revPBE gives HfZr3Si4 (Pm) a D(E) averaged from about 0.2 eV below to about 0.2 eV above EF of 0.255 states/eV per atom.
GGA-PBEsol gives RhCoNi2 (C2/m) a D(E) averaged from about 0.2 eV below to about 0.2 eV above EF of 1.238 states/eV per atom, an average vF of 2.899 10⁵ m/s, an electron spin polarization in an energy window around EF of -46.53 % and a maximum local spin moment of 1.679 μ_B.
In experiments on unstrained Fe3Ga (Fm-3m), the ordered moment is 2.5 μB (for Fe). LAK predicts that L12 Fe3Ga (-2.4% strain along the [001] axis, no transverse cell relaxation) has a D(E) averaged from about 0.2 eV below to about 0.2 eV above EF of 0.434 states/eV per atom, an average vF of 4.178 10⁵ m/s, an electron spin polarization in an energy window around EF of -21.24 % and a maximum local spin moment of 2.659 μ_B.
r2SCAN+D3(BJ)-ATM predicts that Ti2IrPtSi4 (Pm) has a D(E) averaged from about 0.2 eV below to about 0.2 eV above EF of 0.404 states/eV per atom.
GGA-PBE gives NbWGeSi3 (Cm) (at 4 GPa) a D(E) averaged from about 0.2 eV below to about 0.2 eV above EF of 0.255 states/eV per atom.
LAK predicts that InBSb2 (R3m) (pressurized to 3 GPa) has a D(E) averaged from about 0.2 eV below to about 0.2 eV above EF of 0.141 states/eV per atom.
GGA-PBE gives Nb (columbium) (Fm-3m) a D(E) averaged from about 0.2 eV below to about 0.2 eV above EF of 1.504 states/eV per atom, an average vF of 5.077 10⁵ m/s and a total energy with respect to the body-centered cubic phase of 322.9 meV/atom.
AM05 gives Bi2FeAlO6 (C2/m) a D(E) averaged from about 0.2 eV below to about 0.2 eV above EF of 0.309 states/eV per atom and an electron spin polarization in an energy window around EF of -59.17 %.
GGA-PBEsol gives NbWAsP3 (Cm) a D(E) averaged from about 0.2 eV below to about 0.2 eV above EF of 0.401 states/eV per atom, a G_Hill of 107.8 GPa, a Hill-averaged Young's modulus of 267.3 GPa, a Poisson's ratio (Hill) of 0.240, a polycrystalline longitudinal elastic wave velocity vl of 6.349 km/s and a S-wave velocity of the polycrystalline material of 3.711 km/s.
GGA-PBEsol gives VPtNi (Imm2) a D(E) averaged from about 0.2 eV below to about 0.2 eV above EF of 0.790 states/eV per atom and an average vF of 3.626 10⁵ m/s.
r²SCAN predicts that IrCo3 (Pm-3m) has a D(E) averaged from about 0.2 eV below to about 0.2 eV above EF of 0.835 states/eV per atom, an electron spin polarization in an energy window around EF of -48.77 % and a maximum local spin moment of 2.094 μ_B.
r²SCAN gives Mg3Al (Pm-3m) a D(E) averaged from about 0.2 eV below to about 0.2 eV above EF of 0.379 states/eV per atom and an average vF of 10.29 10⁵ m/s.